With AM05, we obtain for ScCuRhSi2 (space group No. 119) a volume per atom of 15 Å³/atom. With DFT (LDA), we obtain for AlTe (aluminum monotelluride) (space group No. 225) (uniaxially strained by -1.5% along [001]) a DOS within ~0.2 eV of E_F of 0.429 states/eV per atom, an average Fermi velocity of 10.02 10⁵ m/s, an E(ε) − E(0) of 1.962 meV atom⁻¹ and a uniaxial stress (tension positive) of -1.857 GPa. With DFT-PBEsol, we obtain for TiRhAs (space group No. 216) (uniaxially strained by -1% along [111]) a volume per atom of 16 Å³/atom. When unstrained TiRhAs (Pnma) is measured, the volume is 14.88 Å³/atom (diffraction). Calculations on chalcopyrite ZnSnP2 (space group I-42d) with DFT-PBEsol yield a theoretical E_g of 0.8 eV. Experiment gives ZnSnP2 (I-42d) a band gap of 1.45 eV (298 K). With optB86b-vdW, we obtain for Ge2GaSbSe5 (space group R3m) (remark: doubtful: it includes the strain energy of another functional's geometry) a ΔE_f of -0.3 eV per atom. With optB88-vdW, we obtain for Pd5PtSn2 (space group No. 139) a theoretical E_g of 0.0 eV. With PET-OMat-S (machine-learned potential), we obtain for Be2Cd4SeTe5 (space group No. 156) a C44 of 12.68 GPa, a Poisson's ratio (Voigt–Reuss–Hill average) of 0.330, an isotropic aggregate V_P of 3.351 km/s, a speed of sound (shear waves, polycrystal) of 1.688 km/s and a θ_D from the mean sound velocity of 180.3 K. Calculations on AgGaSe2 (space group R-3m) with DFT-HSE06 (remark: without LO-TO splitting) yield a top zone-centre optical mode of 219 cm^-1. When AgGaSe2 (I-42d) is measured, the highest zone-centre phonon is 252 cm⁻¹ (by infrared spectroscopy). Calculations on AgTlGeSe4 (space group No. 82) with DFT-HSE06 yield a theoretical direct gap E_g,dir of 1.139 eV. Calculations on ordered Ta0.5Nb0.5Mo (space group No. 216) with RPA@r2SCAN yield a ΔE (vs. P4/mmm phase) of 68.08 meV atom⁻¹. With optB88-vdW, we obtain for CaPtGe (space group No. 44) (pressurized to 4.5 GPa) a DOS within ~0.2 eV of E_F of 0.360 states/eV per atom. With G0W0+BSE, we obtain for GaNbO4 (gallium niobate) (space group No. 82) a lowest direct exciton binding energy of 2.539 eV, a spectral position of the lowest-energy bright exciton of 5.259 eV and a 589 nm refractive index with excitonic contributions included of 1.635.